Simulation summary

Q: What does PW91 give for WZ indium(III) phosphide?
A: The V/N is 26.8 Å^3/atom.
Experimentally, InP (F-43m) has a volume of 25.03 Å³/atom (diffraction).

Q: What does EAM (force field) give for MgAg (No. 166) ((0001) plane strained biaxially by -1.5%) (remark: doubtful: it relaxed to a cell whose proportions differ from the given one's by over 8%)?
A: The strain-induced change in total energy is 3.764 meV per atom and the average in-plane normal stress (+ tensile, − compressive) is -2.162 GPa.

Task: estimate the HSE06 result for Sr3HfTi2O9 (No. 164) ((0001) plane strained biaxially by +1.5%).
Answer: theoretical minimum direct band gap 3.894 eV

Task: estimate the WC result for Y3TiO6 (No. 189) (remark: doubtful: it includes the strain energy of another functional's geometry).
Answer: E_form -3.24 eV atom⁻¹